First-principles data

r2SCAN run on Ta2Nb8C9 [C2], no spin finished: E_f = -0.7 eV atom⁻¹
r2SCAN run on SrZrO3 [Pnma] finished: E_f = -3.6 eV atom⁻¹; vs observed: formation enthalpy = -1767.3 kJ/mol, or -3.6634 eV/atom (298 K)
r²SCAN+rVV10 run on TcCd11As24 [C222, No. 21] finished: E_f = -0.1 eV atom⁻¹
r²SCAN+rVV10 run on Ca2CdBi2 [Cmc21, No. 36] finished: E_f = -0.8 eV atom⁻¹
r²SCAN+rVV10 run on Cu2ZnSnTe3S [Cm, No. 8] finished: E_f = -0.3 eV atom⁻¹
r2SCAN run on Ba3CdTa2O9 [P-3m1, No. 164] finished: E_f = -3.1 eV atom⁻¹
r2SCAN run on Y2ZrN3 [C2/m] finished: E_f = -2.0 eV atom⁻¹
r2SCAN run on Zr14Al28C35O [R3, No. 146], NM calculation finished: E_f = -0.5 eV atom⁻¹
PBEsol run on Ti3B4 [Immm] finished: E_f = -1.0 eV atom⁻¹
r2SCAN run on TbTaO4 [C2/c] finished: E_f = -3.6 eV atom⁻¹
r²SCAN+U run on ZnFeCrO4 [Imma, No. 74] finished: E_f = -2.0 eV atom⁻¹
r²SCAN+D4 run on Sb2AsSe2 [C2/m] finished: E_f = -0.2 eV atom⁻¹
r2SCAN run on Y2Co2Cu [Immm, No. 71] finished: E_f = -0.1 eV atom⁻¹
r2SCAN run on BaAgTe2 [P4/nmm, No. 129] finished: E_f = -1.1 eV atom⁻¹
r²SCAN+rVV10 run on Cu2AuInBi2 [Cmcm] finished: E_f = 0.0 eV atom⁻¹
r²SCAN+rVV10 run on Tb2PdGe2 [C2/m, No. 12] finished: E_f = -1.0 eV atom⁻¹
r2SCAN run on Ta2Co21B6 [Fm-3m] finished: E_f = -0.2 eV atom⁻¹
r2SCAN run on TbFe2GeN [Cmcm, No. 63] finished: E_f = -0.7 eV atom⁻¹
r²SCAN+rVV10 run on ordered AgAlSe0.5S1.5 [C2, No. 5] finished: E_f = -0.8 eV atom⁻¹
r²SCAN+rVV10 run on KMgAs [P4/nmm, No. 129] finished: E_f = -0.9 eV atom⁻¹
HSE06 run on HP3-SiS2 finished: E_f = -0.7 eV atom⁻¹; vs observed: SiS2 (Ibam): formation enthalpy = -250.6 kJ/mol (298 K)
PBEsol run on K2Ni12As7 [P-6] finished: E_f = -0.3 eV atom⁻¹
HSE06 run on LiZnP [F-43m, No. 216] finished: E_f = -0.6 eV atom⁻¹
PBEsol run on ScCoSi [Pnma] finished: E_f = -0.9 eV atom⁻¹
r²SCAN+rVV10 run on SmGaTe2 [P21/m, No. 11] finished: E_f = -1.2 eV atom⁻¹
r2SCAN run on PbBiO(AsO4) [C2/m] finished: E_f = -1.4 eV atom⁻¹
r²SCAN+rVV10 run on Ba2CuGa [R3m, No. 160] finished: E_f = -0.2 eV atom⁻¹
r2SCAN run on Li3TiV2O6 [C2/m, No. 12] finished: E_f = -2.7 eV atom⁻¹
r²SCAN+rVV10 run on CaIn [I4/mmm] finished: E_f = -0.6 eV atom⁻¹
HSE06 run on Pb5Bi2Te8 [P-3m1, No. 164] finished: E_f = -0.4 eV atom⁻¹
r²SCANh run on La17Bi6InO36 [P1, No. 1] finished: E_f = -3.0 eV atom⁻¹
r2SCAN run on AuCu3-type YPt3 finished: E_f = -1.1 eV atom⁻¹; vs observed: formation enthalpy = -347.6 kJ/mol (direct synthesis calorimetry)